DFT results

Task: estimate the GGA-PBEsol result for cubic O3SrTi (at 2 GPa) (remark: without LO-TO splitting).
Answer: highest phonon wavenumber at q = 0 (without LO–TO splitting) 545 cm-1
Experiment gives O3SrTi (cubic perovskite, Pm-3m) at ambient pressure a highest zone-centre phonon of 544 cm⁻¹ (single crystal, 300 K, infrared ellipsometry).

Task: estimate the GGA-PBEsol result for CLYC (Cl6Cs2LiY) (+1% uniaxial strain parallel to [110]) (remark: without LO-TO splitting).
Answer: highest phonon wavenumber at q = 0 (without LO–TO splitting) 280 cm-1

Task: estimate the PET-MAD-S 1.6+D3(BJ) (machine-learned potential) result for a sheet of InSbSeTe2 (ε_biax = +3% in plane) (remark: without LO-TO splitting).
Answer: highest phonon wavenumber at q = 0 (without LO–TO splitting) 174 cm-1

Task: estimate the PET-OMAD-S (machine-learned potential) result for Br6MgZn2 (No. 164) (remark: without LO-TO splitting).
Answer: highest phonon wavenumber at q = 0 (without LO–TO splitting) 433 cm-1